According to GGA-PBEsol, ZrSi4C5 (I-4, No. 82) has a directionally averaged hole effective mass (harmonic mean) of 1.294 m_e.
According to PET-OMat-S (machine-learned potential), antifluorite Na2S (-1.6% biaxial strain in the (001) plane) has a minimum optical phonon frequency ω_min at the Γ point (imaginary modes negative) of 179.3 cm-1.
At the r²SCAN level, Cu3TeS3Cl (R3m) (remark: doubtful) shows an average ε_∞ of 8.879 and an isotropically averaged refractive index n(λ → ∞) of 2.980.
According to r²SCAN, Cs4Fe2S5 (Cm, No. 8) (remark: not the ground state) has a net spin moment of 0.73 μB per atom.
At the GGA-PBEsol level, SnSiO4 (Cmmm) (-0.5% biaxial strain in the (010) plane) shows a d_max from O to its first coordination shell of 2.283 angstrom and a perpendicular strain ε_⊥ along the (010) normal of 0.115 %.
At the PET-MAD-S 1.6 (machine-learned potential) level, Ga2TiO5 (C2/c, No. 15) (+1.6% uniaxial strain along [010]) shows a ΔE vs. the undeformed cell of 1.973 meV atom⁻¹ and a σ (uniaxial, tension positive) of 3.973 GPa.
At the r²SCAN level, AgCuIn (Imm2, No. 44) (at 3 GPa) shows a DOS within ~0.2 eV of E_F of 0.223 states/eV per atom and a mean Fermi speed of 12.83 10⁵ m/s.
According to MACE-MPA-0 (machine-learned potential), Li4Au2GaPb (R3m, No. 160) (-1% biaxial strain in the (10-10) plane) has a cell volume per atom of 16.8 Å3/atom.
At the GGA-PBEsol level, rhombohedral LaAlO3 (R-3c, No. 167) (-2% biaxial strain in the (0001) plane) shows a perpendicular strain ε_⊥ along the (0001) normal of 0.997 %.
According to rSCAN, ordered In0.5Al0.5N (P3m1, No. 156) has a calculated energy gap of 1.37 eV. Experiment gives In0.5Al0.5N (alloy, wurtzite, P63mc) an optical gap of 2.56 eV (film, sputtered on sapphire, degenerate n-type 10^20-10^21 cm-3, Burstein-Moss shifted).
At the GGA-PBE level, CrNiB3 (Cmcm, No. 63) shows a cell volume per atom of 7.8 Å3/atom.
According to r²SCAN, rock-salt ZrS (Fm-3m, No. 225) (remark: without LO-TO splitting) has a highest optical phonon frequency at Γ of 243 cm-1.
At the CHGNet 0.3.0 (machine-learned potential) level, wurtzite AlN (P63mc) (at 3 GPa) shows a cell volume per atom of 10.5 Å3/atom. In experiments on AlN (P63mc) at ambient pressure, the volume is 10.43 Å³/atom (diffraction).
According to PET-MAD-S 1.6+D3(BJ) (machine-learned potential), Cs2SnF6 (Fm-3m, No. 225) has an aggregate compressional wave velocity V_P of 3.155 km s⁻¹, an aggregate shear-wave velocity V_S of 2.059 km s⁻¹ and a Θ_D (elastic) of 244.2 K.
At the LDA level, ScBiO3 (Cc, No. 9) (remark: doubtful: it includes the strain energy of another functional's geometry) shows a formation energy from the elements of -2.56 eV per atom.
At the SevenNet-l3i5 (machine-learned potential) level, ordered W0.5Mo0.5N (Pmma, No. 51) (+1% uniaxial strain along [010]) shows a cell volume per atom of 10.3 Å3/atom.
At the mBJ level, Sr3ZrTi2O9 (P4/mmm) shows a calculated min. direct gap of 3.164 eV.
At the GGA-PBEsol level, ScAlO3 (R32) (+2% uniaxial strain along [0001], other dimensions held) shows an average nearest-neighbor distance ⟨d_NN⟩ of 1.969 angstrom, a shortest O–neighbor distance in the first coordination shell of 1.921 angstrom and a d_max from O to its first coordination shell of 2.022 angstrom.
According to r²SCAN, PNbS4 (I-4) (+1% biaxial strain in the (001) plane) has a minimum optical phonon frequency ω_min at the Γ point (imaginary modes negative) of 109.8 cm-1.
According to GGA-PBE, Sr2PH (P3m1) has a m_e* of 1.44 m_e.
According to rev-vdW-DF2, Bi8Te9 (R-3m, No. 166) has a formation energy from the elements of -0.20 eV per atom. When Bi8Te9 (R-3m) is measured, the formation enthalpy is -286.9 kJ/mol (powder, 298 K, EMF of concentration cells).
At the GGA-PBEsol level, B2 NiMn (Pm-3m) (at 10 GPa) (remark: without LO-TO splitting) shows a highest optical phonon frequency at Γ of 284 cm-1.
At the GGA-PBEsol level, TiGeSi (Fdd2, No. 43) (+1.6% biaxial strain in the (001) plane) shows a cell volume per atom of 15.1 Å3/atom.
At the GGA-PBEsol level, In6PAs3Sb2 (Cm, No. 8) shows a DOS within ~0.4 eV of E_F of 0.351 states/eV per atom.
According to r²SCAN, Ti2MoPtSi4 (Pm, No. 6) (+1% biaxial strain in the (001) plane) has an a-axis length of 4.868 angstrom, a b lattice parameter of 3.776 angstrom, a lattice parameter c of 6.395 angstrom, a D_calc of 7.061 g/cm^3, an average nearest-neighbor distance ⟨d_NN⟩ of 2.451 angstrom and a shortest Mo–neighbor distance in the first coordination shell of 2.521 angstrom.
At the r²SCAN+D4 level, AgCu (P3m1, No. 156) (-2.25% biaxial strain in the (11-20) plane) shows a DOS within ~0.2 eV of E_F of 0.270 states/eV per atom and a mean Fermi speed of 11.72 10⁵ m/s.
At the r²SCAN level, InGa2AsSb2 (I-4m2, No. 119) shows a Hill shear modulus of 31.42 GPa, an aggregate Young's modulus Y (VRH) of 79.17 GPa, a C11 of 102.6 GPa, a C12 of 21.38 GPa, a C13 of 40.25 GPa and a C33 of 85.97 GPa.
According to GGA-PBEsol, ZnIn2S4 (I-4, No. 82) has a minimum optical phonon frequency ω_min at the Γ point (imaginary modes negative) of 81.32 cm-1.
At the LAK level, PdNiGe2 (Pmn21, No. 31) (-2.4% biaxial strain in the (010) plane) shows a DOS within ~0.2 eV of E_F of 0.273 states/eV per atom, a ΔE vs. the undeformed cell of 7.875 meV atom⁻¹ and an avg. in-plane stress (+ = tension) of -3.388 GPa.
At the PET-OMat-S (machine-learned potential) level, GdBi (Fm-3m) (-1.6% biaxial strain in the (111) plane) shows a ΔE vs. the undeformed cell of 2.936 meV atom⁻¹ and an avg. in-plane stress (+ = tension) of -0.913 GPa.
At the GGA-PBE level, Sr2MnFeO6 (Fm-3m, No. 225) (remark: doubtful) shows a DOS within ~0.2 eV of E_F of 0.243 states/eV per atom and a spin polarization near the Fermi level of 60.64 %.
According to GGA-PBEsol, NaCl has an average ε_∞ of 2.565, an isotropically averaged refractive index n(λ → ∞) of 1.602 and a birefringence (n_e − n_o) of 0.000. When NaCl (Fm-3m) is measured, the electronic permittivity is 2.32 and the refractive index is 1.5443 (halite, at 589 nm, 291 K).